DFT results

## SiO2 [I-4], (110) surface, 6.3 Å film
PBEsol results
CBM depth below vacuum: 4.8 eV
measured: SiO2 (phase not stated): electron affinity = 0.9 eV

## WSeS [C2/m], sheet, 1-layer slab
PBE+D3(BJ) results
theoretical E_g: 1.8 eV
measured: WSeS (P3m1): optical gap = 1.9 eV (film, 1 layer, 0 K, photoluminescence)

## In2SbBi, (11-20) film, thickness ≈ 7 Å, indexed as {110} in the underlying cubic cell, As substituted for the outermost Bi
PBE results
average nearest-neighbor distance ⟨d_NN⟩: 2.803 angstrom
geometric thickness (center to center of the outermost atoms): 5.168 angstrom
d_NN between a substituted site and the rest of the film: 2.714 angstrom

## PdTe2, (10-10) film, thickness of about 10 Å, with substitution of the outermost Te by S
PBEsol results
density of states N(E) averaged over approximately E_F ± 0.2 eV: 0.532 states/eV per atom

## ZnP2 [I4122]
PBE+D3 results
cell volume per atom: 19 Å³/atom
measured: ZnP2 (P41212): volume = 19.99 Å³/atom (diffraction)

## In2O3(010) surface [Pbcn], 11.2 Å slab
PBE results
ionization potential (IP): 6.4 eV
measured: In2O3 (Ia-3): ionisation energy = 8.15 eV

## In3GaSe3S [P3m1], I substituting for Se (ISe) (site 1 of 3), site fraction 1/12
PBE+D3 results
remark: doubtful: it includes the strain energy of another functional's geometry
substitutional energy: 0.8 eV

## RuCuAl4 [P4/nmm], (100) surface, 10.3 Å film
WC results
density of states N(E) averaged over approximately E_F ± 0.2 eV: 0.452 states/eV per atom